At the r2SCAN+rVV10 level, NaMnHTe (No. 187) shows a calculated energy band gap of 1.1 eV. At the HSEsol level, KGeSb (R3m) shows a calculated energy band gap of 0.8 eV. At the DFT-r2SCAN level, BaAl<sub>4</sub> (No. 139) shows a calculated energy band gap of 0.0 eV. According to r2SCAN+rVV10, La<sub>3</sub>MgO (No. 221) has a calculated energy band gap of 0.0 eV. According to DFT-HSE06, lithium triniobate (No. 15) has a calculated energy band gap of 4.5 eV. Measurements on LiNb3O8 (P21/c) find a band gap of 3.71 eV (powder, diffuse reflectance). According to DFT-r2SCAN, trigonal magnesium bismuthide (remark: without spin-orbit coupling) has a calculated energy band gap of 0.3 eV. When Mg3Bi2 (amorphous) is measured, the optical gap is 0.26 eV (film, 85 K, as deposited, unannealed, optical absorption). At the DFT-r2SCAN level, Hg<sub>3</sub>FeO<sub>6</sub> (No. 2) shows a calculated energy band gap of 0.9 eV. According to r2SCAN+rVV10, NaTlTe<sub>2</sub> (No. 122) has a calculated energy band gap of 0.9 eV. According to DFT-HSE06, CdZnInSbTe<sub>2</sub> (No. 31) has a calculated energy band gap of 1.1 eV. According to DD-r2SCANH with spin-orbit coupling, MgCdZn2Te4 (Cm) has a calculated energy band gap of 2.1 eV. At the r2SCAN+rVV10 level, Si<sub>3</sub>As<sub>4</sub>O<sub>12</sub> (No. 1) shows a calculated energy band gap of 4.2 eV. At the DFT-HSE06 level, aluminum tantalate (No. 13) shows a calculated energy band gap of 5.4 eV. According to HSE06+D3, AsCl<sub>2</sub>F (No. 62) has a calculated energy band gap of 5.4 eV. At the DFT-HSE06 level, HfTiO4 (Pca21) shows a calculated energy band gap of 4.6 eV. In experiments on HfTiO4 (orthorhombic, Pbcn), the optical gap is 3.42 eV (film, annealed, indirect allowed transition, XPS Hf:Ti 0.38:0.62, optical absorption). At the DD-r2SCANH with spin-orbit coupling level, KCu<sub>3</sub>S<sub>2</sub> (No. 164) shows a calculated energy band gap of 2.5 eV. In experiments on KCu3S2 (C2/m), the band gap is 1.46 eV (powder, UV-vis absorption). At the DFT-r2SCAN level, NiCu<sub>3</sub> (No. 221) shows a calculated energy band gap of 0.0 eV. In the lab, Cu0.75Ni0.25 (alloy, Fm-3m) shows a band gap of 0 eV (metallic, no gap). According to optB86b-vdW, (NH<sub>4</sub>)<sub>3</sub>Pb<sub>3</sub>BiTe<sub>4</sub>F<sub>4</sub> (No. 156) has a calculated energy band gap of 0.4 eV. According to DFT-r2SCAN, CaCu<sub>4</sub>N<sub>2</sub> (No. 136) has a calculated energy band gap of 0.0 eV. According to DFT-HSE06, CuAuWTe4 (I222) has a calculated energy band gap of 1.1 eV. At the GW (G₀W₀@r2SCAN) level, cesium hydrosulfide (No. 87) shows a calculated energy band gap of 6.0 eV. According to r2SCAN+rVV10, magnesium bromide (No. 164) has a calculated energy band gap of 5.1 eV. Experiment gives MgBr2 (P-3m1) a band gap of 8.2 eV. At the r2SCAN+U level, Cu2V2O7 (P-1) shows a calculated energy band gap of 2.0 eV. In the lab, Cu2V2O7 (C2/c) shows an optical gap of 1.91 eV (at 0.11 GPa, at room temperature, by optical absorption, on a single crystal). According to DFT-HSE06, Ga2Al3SeI9 (R-3) has a calculated energy band gap of 4.0 eV. According to DFT-HSE06, InGa<sub>2</sub>N<sub>3</sub> (No. 33) has a calculated energy band gap of 2.2 eV.